First-principles data

Formula  Symmetry  Theory  Average volume per atom [A^3/atom]  measured
BiSn4PTe4  Pnma  r2SCAN meta-GGA  32  -
barium indium protactinium sulfide Ba2InPaS6  P21/c  r2SCAN meta-GGA  27  -
(NF3)(CF4)  P21/c  HSE06+D3  16  -
calcium silver iodide CaAgI3  R-3  r2SCAN meta-GGA  37  -
KNa8V3O3S9  Cc  DFT (PBEsol)  22  -
calcium cobalt oxide CaCo5O10  P-1  r2SCAN+U  9  -
Fe3Rh3Pt2 intermetallic  P4/mmm  r2SCAN meta-GGA  14  -
manganese telluride (MnTe)  Pm-3m  r2SCAN meta-GGA  23  MnTe (P63/mmc): volume = 25.70 Å³/atom (300 K, diffraction)
half-Heusler lithium zinc arsenide  -  r2SCAN meta-GGA  17  -
Nb2GaC MAX phase  P63/mmc  DFT (PBEsol)  14  -
Sc3Ni2AuSnSb2  P3m1  r2SCAN meta-GGA  20  -
Sr2GeI2  P21/m  r2SCAN+rVV10  36  -
Na2ZnSiSe4  I-42m  r2SCAN meta-GGA  23  -
stannite Cu2CdGeTe4  -  r2SCAN+rVV10  28  -
platinum boride Pt3B2  R-3c  r2SCAN meta-GGA  12  -
SrGeN2  P21/c  HSE06 hybrid DFT  15  -
bismuth rhodium telluride BiRhTe  P213  r2SCAN meta-GGA  24  -
CuMg5O6  P4/mmm  r2SCAN+U  9  -
indium telluride In3Te  Im-3m  r2SCAN+rVV10  29  -
gallium tin oxide Ga2Sn2O7  I4/m  r2SCAN meta-GGA  12  -
CaPb2BiAuS5  Cm  rev-vdW-DF2  25  -
Mg4Zr13O30  P-1  r2SCAN meta-GGA  12  -
K4Cu3O2(BO3)  P-4  r2SCAN+U  18  -
Th2Ti2O7  Fd-3m  r2SCAN+U  13  -
PdCu3Be4 intermetallic  I4/mmm  r2SCAN meta-GGA  10  -
zirconium tin oxide ZrSnO4  Cmmm  HSE06 hybrid DFT  12  -
Fe2GeO5  Imm2  r2SCAN+U  11  -
tantalum osmium phosphide TaOsP  Pnma  r2SCAN meta-GGA  14  -
La4Pd3 intermetallic  I-43d  r2SCAN meta-GGA  28  -
Na2Ag4PbBr4Cl4  I4/mmm  r2SCAN+rVV10  25  -
Ba3(PO4)2  R-3m  r2SCAN meta-GGA  15  volume = 14.54 Å³/atom (diffraction)
Rb3Ag  P-3  r2SCAN meta-GGA  72  -